Calculated properties

When InBAsSb in Pmm2 (at 3 GPa) is calculated with r2SCAN, the unit cell dimension a is 3.448 Å, the lattice constant b is 4.103 Å, the c is 6.178 Å, the mass per unit volume is 6.125 g/cm³, the mean distance to the closest neighbouring atom is 2.273 Å and the shortest In–neighbor distance in the first coordination shell is 2.600 Å.

When tetragonal NaO$_{4}$I in I4$_{1}$/a, tetragonal (uniaxial strain ε = -2.4% along [110]) is calculated with CHGNet 0.3.0 (machine-learned potential), the volume is 14.4 Å³ per atom. When unstrained NaO4I (I41/a) is measured, the volume is 14.18 Å³/atom (diffraction).

We ran PBEsol on tetragonal MgLu$_{2}$TiO$_{6}$ in P4/mmm, tetragonal (at the lattice parameters of MgLa$_{2}$TiO$_{6}$) and found that its mean distance to the closest neighbouring atom is 2.060 Å and its average nearest-neighbor distance at the 12-coordinate Lu site is 2.764 Å.

When monoclinic LaScTa2O8 in P2, monoclinic is calculated with PBEsol (remark: doubtful), the directional harmonic mean hole mass ⟨1/m$_{h}$*⟩⁻¹ is 3.157 m0.

When rhombohedral NaCrSe$_{2}$ in R-3m, rhombohedral (ε$_{biax}$ = +2% in the (0001) plane) is calculated with MACE-MPA-0 (machine-learned potential), the E$_{strained}$ − E$_{unstrained}$ is 5.799 meV per atom and the average in-plane stress (tensile positive) is 2.119 GPa.

When Sc4AlN5 in I4/mmm (-1% uniaxial strain along [100]) is calculated with PBE+rVV10L, the calculated electronic band gap is 0.00 eV.

When Sn2SrCaZr4O12 in I4/mmm is calculated with LDA, the average electron effective mass is 0.46 m0.

When tetragonal HfZr$_{4}$N$_{5}$ in I4/m, tetragonal is calculated with LAK, the density of states within about 0.2 eV of the Fermi energy is 0.344 states/eV per atom.

We ran r2SCAN on trigonal In2AlBi3 in P3m1, trigonal and found that its bulk elastic modulus is 38 GPa.

We ran SCAN on orthorhombic Nb$_{3}$Ru$_{2}$Al$_{7}$ in Fmmm, orthorhombic (-1.5% biaxial strain parallel to (100), zero out-of-plane strain) and found that its density of states within about 0.4 eV of the Fermi energy is 0.633 states/eV per atom.

We ran PBE on orthorhombic PbTiO$_{3}$ in Amm2, orthorhombic (ε$_{biax}$ = +1.5% in the (001) plane) and found that its largest Pb–ligand distance in the first coordination shell is 2.645 Å and its perpendicular strain ε$_{⊥}$ along the (001) normal is -0.972 %.

We ran LDA on B2 MnPt (remark: not the ground state) and found that its mean Fermi speed is 4.829 10⁵ m/s, its degree of spin polarisation around E$_{F}$ is -35.02 %, its elastic tensor component C$_{11}$ is 116.9 GPa, its elastic tensor component C$_{12}$ is 242.2 GPa, its elastic tensor component C$_{44}$ is 116.4 GPa and its largest local magnetic moment (spin contribution) is 3.657 μB. In the lab, MnPt (P4/mmm) shows an ordered moment of 4.3 μB (for Mn, neutron diffraction).

We ran vdW-DF-C09 on rhombohedral NiCl$_{2}$ in R-3m, rhombohedral (at the lattice parameters of NiBr$_{2}$) (remark: without LO-TO splitting) and found that its highest-frequency Γ mode without LO–TO splitting is 254 cm⁻¹.

When hexagonal AlBNP in P-6m2, hexagonal (at the lattice parameters of GaBNP) is calculated with HSE06@PBE, the calculated lowest direct bandgap is 1.318 eV.

We ran PBEsol on cubic Mn$_{3}$InC in Pm-3m, cubic (FM) and found that its formation energy per atom is -0.05 eV/atom.

We ran PET-OMat-S (machine-learned potential) on tetragonal Ge$_{3}$Si in P-4m2, tetragonal (uniaxial strain ε = -1% along [001]) (remark: without LO-TO splitting) and found that its highest-frequency Γ mode without LO–TO splitting is 385 cm⁻¹.

When orthorhombic ScIn$_{2}$AlN$_{4}$ in Fmmm, orthorhombic is calculated with r²SCAN+D3(BJ)-ATM, the average electron effective mass is 0.18 m0.

When rhombohedral Sc$_{2}$GaAl$_{2}$N$_{5}$ in R-3m, rhombohedral is calculated with PBEsol, the average electron effective mass is 0.37 m0.

When hexagonal Lu$_{2}$O$_{3}$ is calculated with SevenNet-l3i5+D3(BJ) (machine-learned potential), the volume is 12.4 Å³ per atom. Measurements on Lu2O3 (I213) find a volume of 14.02 Å³/atom (diffraction).

We ran optB88-vdW on H-phase Ti$_{2}$CS and found that its volume is 12.6 Å³ per atom. In the lab, it shows a volume of 12.49 Å³/atom (diffraction).

When a sheet of GeSSe is calculated with LDA (remark: without LO-TO splitting), the highest-frequency Γ mode without LO–TO splitting is 354 cm⁻¹.

We ran PET-OMAD-S+D3(BJ) (machine-learned potential) on trigonal TiSnS$_{3}$Se in P3m1, trigonal and found that its lowest ω$_{opt}$(Γ) (< 0 if imaginary) is 43.49 cm⁻¹.

We ran PBEsol on Ga5P2As3 in Cm (+1.5% uniaxial strain along [100]) and found that its calculated electronic band gap is 0.81 eV. As measured, unstrained GaAs0.6P0.4 (alloy, F-43m) has a band gap of 1.91 eV (300 K).

We ran PBE on cubic NaIn in Pm-3m, cubic and found that its formation energy per atom is -0.07 eV/atom.

When cubic Pt$_{3}$Au in Pm-3m, cubic (at the lattice parameters of Ni$_{3}$Au) is calculated with PBEsol (remark: without LO-TO splitting), the highest-frequency Γ mode without LO–TO splitting is 323 cm⁻¹.

We ran HSEsol on hexagonal Ba$_{2}$Mn$_{2}$As$_{2}$O in P6$_{3}$/mmc, hexagonal (remark: not the ground state) and found that its largest local magnetic moment (spin contribution) is 3.900 μB.

We ran PET-MAD-S 1.6 (machine-learned potential) on tetragonal BaSrRuO$_{4}$ in I4mm, tetragonal (ε$_{biax}$ = +1% in the (001) plane) and found that its E$_{strained}$ − E$_{unstrained}$ is 2.451 meV per atom and its average in-plane stress (tensile positive) is 2.721 GPa.

When a 2D sheet of InGaS$_{2}$ (+3% equibiaxial in-plane strain) is calculated with HSE06@PBE, the calculated lowest direct bandgap is 2.424 eV.

When monoclinic AuCrO$_{2}$ in C2/m, monoclinic is calculated with HSE06, the magnetization M is 0.00 μB/atom.

When yuanjiangite (AuSn) (uniaxial strain ε = -1% along [11-20]) is calculated with r2SCAN, the density of states within about 0.2 eV of the Fermi energy is 0.311 states/eV per atom, the mean Fermi speed is 11.88 10⁵ m/s, the E$_{strained}$ − E$_{unstrained}$ is 0.059 meV per atom and the longitudinal stress in uniaxial tension (+) or compression (−) is -0.232 GPa.

We ran LDA on rhombohedral IrV$_{2}$RuO$_{6}$ in R3, rhombohedral (remark: doubtful: it includes the strain energy of another functional's geometry) and found that its formation energy per atom is -1.78 eV/atom.

When trigonal CdZnTe$_{2}$ in P3m1, trigonal is calculated with Stillinger-Weber (force field) (remark: without LO-TO splitting), the highest-frequency Γ mode without LO–TO splitting is 265 cm⁻¹.